First-principles data

- NaOH [P4/nmm]: PBE+D3(BJ) density 2.136 g/cm³, mean distance to the nearest neighbour 1.429 Å, lattice constant a 4.440 Å, lattice constant c 3.155 Å, mean distance from the Na site to its 4 nearest neighbours 2.344 Å; vs experimental value: NaOH (Cmcm): density = 2.03 g/cm³
- Sc2AlBi3 [#187]: vdW-DF-cx density of states within about 0.2 eV of the Fermi level 0.327 states/eV per atom
- antifluorite Na2S [#225], +1.6% biaxial strain in the (001) plane: PET-OMat-S (machine-learned potential) lowest optical phonon at the zone centre (negative if imaginary) 170.5 cm⁻¹
- SiO2 [#181], +1.5% uniaxial strain along [1-100]: DFT-r2SCAN electron effective mass 0.52 electron masses; vs experimental value: SiO2 (amorphous): electron mass = 0.5 m_e (film, tunnelling effective mass, thermally grown thin oxide, Fowler-Nordheim tunnelling)
- rutile TiO2 [#136]: HSEsol calculated band gap 3.36 eV; vs experimental value: band gap = 3.0 eV (rutile, bulk)
- ordered HfSn0.25Ge0.25Si0.5O4 [#115], -0.8% uniaxial strain along [001]: DFT-PBEsol mean transverse strain 0.254 %
- AgIn [#156], +2.4% biaxial strain in the (0001) plane: DFT-r2SCAN (remark: doubtful: the k-mesh, or the interpolation on it, may be too coarse) density of states within about 0.2 eV of the Fermi level 0.330 states/eV per atom
- Ge2N2O [#36]: PBE+D3 hole mass (harmonic mean over directions) 1.519 m_e
- cubic perovskite SrNbO3 [Pm-3m], -1.5% uniaxial strain along [110]: DFT (LDA) volume 12.7 Å³ per atom; vs experimental value: unstrained SrNbO3 (Pnma): volume = 13.07 Å³/atom (diffraction)
- Co2PtNiSi4 [#6]: DFT-PBEsol lattice constant a 5.143 Å, lattice constant b 3.327 Å, lattice constant c 5.795 Å, density 8.105 g/cm³, mean distance to the nearest neighbour 2.278 Å, β of the conventional cell 90.37 °
- Co2ZrTi2 [I4/mmm]: DFT-PBEsol formation energy 0.02 eV per atom
- ordered PbS0.6Se0.4 [#166]: RPBE volume 29.0 Å³ per atom